Simulation summary

We ran TPSS on TaBeSi (space group P6$_3$/mmc, #194) and found that its electronic DOS in a window of about ±0.2 eV centered on the Fermi energy is 0.318 states/eV per atom.
We ran rev-vdW-DF2 on ordered GeS$_{0.5}$Te$_{0.5}$ (space group R3m, #160) and found that its volume is 24 Å³/atom.
When rock salt TaC (space group Fm$\bar{3}$m, #225) (external pressure of 15 GPa) is calculated with DFT-PBEsol, the a-axis lattice constant is 4.381 Å, the volumetric mass density is 15.24 g/cm^3, the average nearest-neighbor distance ⟨d$_{NN}$⟩ is 2.191 Å, the shortest Ta–neighbor distance in the first coordination shell is 2.191 Å, the longest Ta bond length in the first coordination shell is 2.191 Å and the ΔV/V$_0$ is -3.931 %. Experiment gives TaC (cubic, Fm-3m) at ambient pressure a = 4.454 Å and a density of 14.5 g/cm³ (293 K).
We ran DFT-PBEsol on VTi$_2$C$_3$ (space group I4/mmm, #139) (remark: without LO-TO splitting) and found that its highest-frequency Γ mode without LO–TO splitting is 701 1/cm.
We ran DFT (LDA) on Na3As-type Li$_3$P (+2% (11$\bar{2}$0) biaxial strain, out-of-plane dimension fixed) and found that its effective mass of electrons is 0.30 m₀.
When B1 ScN ((001) in-plane biaxial strain of +1.5%) is calculated with SevenNet-l3i5 (machine-learned potential) (remark: without LO-TO splitting), the highest-frequency Γ mode without LO–TO splitting is 323 1/cm. As measured, ScN (Fm-3m) has a highest zone-centre phonon of 340.7 cm⁻¹ (film, spectroscopic ellipsometry).
When rock salt CsF (external pressure of 4 GPa) is calculated with PET-MAD-S 1.6+D3(BJ) (machine-learned potential), the volume is 24 Å³/atom. In the lab, CsF (Fm-3m) at ambient pressure shows a volume of 27.11 Å³/atom (diffraction).
We ran AM05 on NbHf$_2$CN$_2$ (space group I4mm, #107) and found that its calculated band gap is 0.0 eV.
When WZrSi (space group P3m1, #156) is calculated with WC, the formation enthalpy is 0.0 eV per atom.
We ran DFT (LDA) on CdBeSSe (space group P3m1, #156) (-2.25% (0001) biaxial strain, out-of-plane dimension fixed) and found that its effective mass of electrons is 0.13 m₀.
When rhombohedral Sb (space group R-3m) (-2% biaxial strain in the (0001) plane) is calculated with PET-OMAD-S (machine-learned potential), the energy difference ΔE with respect to the unstrained lattice is 6.309 meV per atom and the half-trace of the in-plane stress tensor (compression negative) is -1.589 GPa.
When wurtzite ZnO (space group P6$_3$mc, #186) (external pressure of 5 GPa) is calculated with HSE06@PBE, the calculated smallest direct gap is 2.657 eV. As measured, ZnO (wurtzite, P63mc) at ambient pressure has a band gap of 3.37 eV (bulk).
When ZnLa (space group Pm$\bar{3}$m, #221) (same cell size and shape as YZn) is calculated with DFT-PBEsol, the calculated band gap is 0.0 eV. As measured, unstrained ZnLa (B2, Pm-3m) has a band gap of 0 eV (a metal, no gap).
We ran DFT-PBEsol on fluorite-type Sn$_2$Pt and found that its elastic constant C$_{44}$ is 23.70 GPa, its polycrystalline Poisson's ratio ν (Hill average) is 0.382, its isotropic aggregate V$_P$ is 3.652 km/s, its transverse sound velocity v$_t$ of the polycrystalline aggregate is 1.593 km/s and its θ$_D$ from the mean sound velocity is 189.9 K.
We ran DFT-PBEsol on D022 Al$_3$Ta ((110) in-plane biaxial strain of -3.6%) and found that its ε$_{zz}$ (z normal to the (110) plane) is 1.288 %.
We ran revTPSS on 3C-SiC (space group F$\bar{4}$3m, #216) ((001) in-plane biaxial strain of -2.4%) and found that its calculated smallest direct gap is 4.377 eV. As measured, unstrained SiC (3C, F-43m) has a smallest direct gap of 6.0 eV (298 K).
We ran DFT-r2SCAN on YCsTe$_2$ (space group R$\bar{3}$m, #166) and found that its direction-averaged hole mass m$_h$ (harmonic mean) is 0.361 m₀.
We ran DFT-PBEsol on MgNaAs (space group P4/nmm, #129) and found that its effective mass of electrons is 0.11 m₀.
When ordered In$_{0.5}$Al$_{0.5}$P (space group P$\bar{4}$m2, #115) ((100) in-plane biaxial strain of +0.8%) is calculated with GFN1-xTB (tight binding), the volume is 24 Å³/atom.
When TiPtCoAl (space group P4mm) is calculated with DFT-PBE, the formation enthalpy is -0.7 eV per atom.
When PdHfSi (space group F$\bar{4}$3m, #216) is calculated with DFT-r2SCAN, the incompressibility is 159 GPa.
When MoHfC (space group P3m1, #156) is calculated with DFT-r2SCAN, the formation enthalpy is -0.5 eV per atom.
When MgAl2O4 spinel (space group Fd-3m) (-1% uniaxial strain along [001]) is calculated with DFT-PBEsol, the lowest zone-center optical phonon frequency (negative if imaginary) is 251.0 1/cm, the average lattice thermal conductivity at 300 K is 34.70 W/m·K, the phonon thermal conductivity perpendicular to the c-axis at 300 K is 34.17 W/m·K, the c-axis lattice thermal conductivity at 300 K is 35.76 W/m·K and the isotropic average of the lattice thermal conductivity tensor at 300 K in the absence of isotopic disorder is 35.10 W/m·K. As measured, unstrained MgAl2O4 (Fd-3m) has a thermal conductivity of 15 W/(m K) (ceramic). As measured, unstrained MgAl2O4 (spinel, Fd-3m) has a thermal conductivity of 14.6 W/(m K) (298 K) and a thermal conductivity of 14.6 W/(m K) (300 K).
We ran PET-OMAD-S (machine-learned potential) on stannite ZnCu$_2$GeSe$_4$ (space group I$\bar{4}$2m, #121) (remark: without LO-TO splitting) and found that its highest-frequency Γ mode without LO–TO splitting is 258 1/cm.